- CoFe7 in Im-3m: PBEsol a-axis length 5.598 Å
- BiSb3Se6 in Cm, Mg substituting for Sb (site 1 of 3), 1 in 9: PBEsol (remark: doubtful: it includes the strain energy of another functional's geometry) ΔE_sub -1.6 eV
- α-gallium nitride, (10-10) face, 11.2 Å film: PBE EA 4.2 eV [measured: electron affinity = 4.06 eV ((10-10) face, scanning tunnelling spectroscopy in vacuum)]
- In2Sc4O9 in Cm: r2SCAN (remark: doubtful: it includes the strain energy of another functional's geometry) E_f -3.1 eV atom⁻¹
- hexagonal tantalum disilicide, (0001) face, 10.9 Å film: PBEsol surface energy σ 2.6 J m⁻²
- Cs2Se3 in Cmc21: PBE E_f -0.8 eV atom⁻¹
- ReMoS2Se2 in P1, neutral interstitial S, 24-atom cell: rev-vdW-DF2 (remark: doubtful: the cells may differ in a second way, such as a distortion that only some of them made, so their differences needn't come from the stated change) DOS near EF (about ±0.4 eV) 0.313 states/eV per atom
- SnGe2O6 in C2: SevenNet-0 (machine-learned potential) ΘD (elastic) 261.2 K
- ordered W0.5Mo0.5Se0.25S0.25Te1.5 in Pm: LDA average electron effective mass 0.54 m_0
- ordered Cd0.25Mg0.25Zn0.5O in Pm: PBEsol (remark: doubtful) static εr 10
- Hg3Li in P6_3/mmc, Ag atom occupying a Li lattice site, under +1.2% of biaxial strain in the (0001) plane, 1 in 6: PBEsol DOS near EF (about ±0.4 eV) 0.276 states/eV per atom
- AgInTe2 (silver indium telluride) in P-4m2: PBE polycrystalline shear modulus in the Voigt-Reuss-Hill approximation 12.82 GPa, E_Hill 34.54 GPa, elastic constant C11 57.28 GPa, elastic constant C12 23.30 GPa, elastic constant C13 32.25 GPa, elastic constant C33 49.20 GPa
- CdAs in Pbca, (010) surface, 11.7 Å film: PBE+D3 (remark: doubtful: it includes the strain energy of another functional's geometry) surface energy σ 0.7 J m⁻²
- ordered Zn0.75Cd0.25S in P-43m: PET-OMat-S (machine-learned potential) polycrystalline shear modulus in the Voigt-Reuss-Hill approximation 29.14 GPa, E_Hill 75.96 GPa, energy of mixing ΔE_mix (reference states: CdS and ZnS, both in space group F-43m) 15.80 meV atom⁻¹, Poisson's ratio from the Hill-averaged bulk and shear moduli 0.303, polycrystalline P-wave velocity 4.957 km/s, transverse sound velocity vt of the polycrystalline aggregate 2.635 km/s
- Pt3SnS2Se6 in P3m1, neutral S vacancy (next to 3 Sn), 36-atom cell: optB88-vdW DOS near EF (about ±0.4 eV) 0.137 states/eV per atom
- Ti3CN2 in C2/m, (100) face, 4.5 Å film: r2SCAN average distance from each atom to its closest neighbor 2.070 Å, distance between the top and bottom atomic planes of the slab 3.131 Å, minimum distance between any two atoms 2.027 Å
- Sr3Li in Fm-3m: PBE DOS near EF (about ±0.4 eV) 0.970 states/eV per atom, direction-averaged resistivity scaling figure of merit (ρ0λ) 25.12 10⁻¹⁶ Ω m²
- CdI2-type tin diselenide: PBE+D3(BJ) average electron effective mass 0.26 m_0 [measured: electron mass = 0.4 m_e (trigonal)]
- SrAl4 in I4/mmm, In substituting for Al (4-fold site), 1 in 20: PBEsol ΔE_sub 0.0 eV
- CdI2-type FeBr2 in P-3m1: rev-vdW-DF2 E_f -0.6 eV atom⁻¹ [measured: formation enthalpy = -249.8 kJ/mol (298 K)]
- SnPdAg2 in Pmmn, (100) face, 7.0 Å film: LDA electron work function 4.8 eV
- Mg2Pd3O8 in P63mc, neutral O vacancy (next to 3 Pd), 26-atom cell, from the pure elements: SevenNet-0+D3(BJ) (machine-learned potential) E_f 1.2 eV
- SnCu2MgSe4 in C2/m: PBE minimum distance between any two atoms 2.521 Å
- vanadium aluminum carbide MAX phase in P6_3/mmc, (10-10) face, 10.1 Å film: PBE average distance from each atom to its closest neighbor 2.168 Å, distance between the top and bottom atomic planes of the slab 9.107 Å, minimum distance between any two atoms 1.951 Å